Computed values

MACE-MPA-0 (machine-learned potential) predicts that Ruddlesden-Popper SnSr2O4 (space group #139) has an atomic volume of 15.3 A^3/atom.

revPBE predicts that InSc2YN4 (space group #99) (2.5 GPa) has a directionally averaged hole effective mass (harmonic mean) of 0.395 m_0.

GGA-PBEsol gives Pb3ZrTi2O9 (space group P4mm) a directionally averaged hole effective mass (harmonic mean) of 0.499 m_0.

GGA-PBEsol predicts that Bi8AuPd (space group #21) has a ρ_calc of 11.60 g/cm^3, an average nearest-neighbour interatomic distance of 2.916 angstrom, an a-axis length of 6.658 angstrom, a unit cell dimension b of 12.59 angstrom, a c-axis lattice parameter of 6.744 angstrom and a mean bond length between the Bi site and its 4 nearest neighbours of 3.105 angstrom.

WC predicts that InGa2P2Sb (space group P3m1) has a DOS within ~0.2 eV of E_F of 0.151 states/eV per atom.

GGA-PBEsol gives a free-standing 2D crystal of FeMnP2Se6 (remark: doubtful: the run may have ended in a false, metastable or unconverged electronic or spin state) a DOS within ~0.2 eV of E_F of 0.720 states/eV per atom and a DOS spin polarization near E_F of -6.88 %.

r²SCAN gives AuTh (space group #63) ((001) biaxial strain, ε = +0.5%) an atomic volume of 26.2 A^3/atom.

GGA-PBEsol predicts that a free-standing 2D crystal of WSe2 (remark: without LO-TO splitting) has a highest phonon wavenumber at q = 0 (without LO–TO splitting) of 308 cm^-1.

PBE+U predicts that GdCdZn10 (space group Imma) has a largest atomic spin magnetic moment of 6.950 Bohr magnetons.

Measurements on unstrained ZnIn2Te4 (I-4) find a smallest direct gap of 1.87 eV (reflectivity). HSE06@PBE predicts that ZnIn2Te4 (space group I-4) (-1.6% biaxial strain in the (001) plane) has a computed lowest direct bandgap of 1.421 eV.

r²SCAN gives Ge3Sb4 (space group Fd-3m) a lowest ω_opt(Γ) (< 0 if imaginary) of -39.01 cm^-1.

PET-OMat-S (machine-learned potential) gives Hg5MgSe3Te3 (space group #156) (remark: without LO-TO splitting) a highest phonon wavenumber at q = 0 (without LO–TO splitting) of 230 cm^-1.

rev-vdW-DF2 gives Sn3SeO6 (space group P-1) (-1.6% biaxial strain in the (001) plane) an E_strain of 2.106 meV/atom and an average in-plane stress (tensile positive) of -1.160 GPa.

HSE06@PBE gives ordered Ge0.5Si0.5O2 (space group #44) (5 GPa) a computed lowest direct bandgap of 6.269 eV.

HSE03 predicts that a free-standing 2D crystal of FeI2 (in-plane ε_xx = ε_yy = +1.2%) has a magnetic moment per atom of 1.33 μ_B/atom.

RPBE gives AlGaAg (space group #166) a computed bandgap of 0.00 eV.

EAM (force field) gives CoPd (space group P3m1) (-2.4% uniaxial strain along [0001]) an atomic volume of 13.0 A^3/atom.

MACE-MPA-0 (machine-learned potential) predicts that SrZrCO (space group P3m1) has a ΔH_f of -1.49 eV per atom.

GGA-PBEsol gives AlBiTi2O6 (space group #123) (10 GPa) a computed bandgap of 0.00 eV.

Measurements on Cu2S (P43212) find a = 3.996, c = 11.287 Å (diffraction) and a density of 5.93 g/cm³ (tetragonal, quenched high-pressure form, specific gravity). r²SCAN predicts that Cu2S (space group #96) has an a-axis length of 4.060 angstrom, a c-axis lattice parameter of 10.60 angstrom, a ρ_calc of 6.053 g/cm^3, an average nearest-neighbour interatomic distance of 2.273 angstrom, a d_min(Cu–first shell) of 2.273 angstrom and a longest Cu–neighbour distance in the first coordination sphere of 2.734 angstrom.

GFN1-xTB (tight binding) gives ordered CoGe0.25Si0.75 (space group #146) an atomic volume of 11.6 A^3/atom.

GGA-PBEsol predicts that Fe3Li2TeO8 (space group #186) (3 GPa) has a magnetic moment per atom of 0.81 μ_B/atom.

PET-OMAD-S (machine-learned potential) gives InAuTeSe (space group #160) (remark: without LO-TO splitting) a highest phonon wavenumber at q = 0 (without LO–TO splitting) of 142 cm^-1.

GGA-PBEsol predicts that a sheet of MoSe2 (+1% biaxial strain in its plane) has a computed bandgap of 1.49 eV.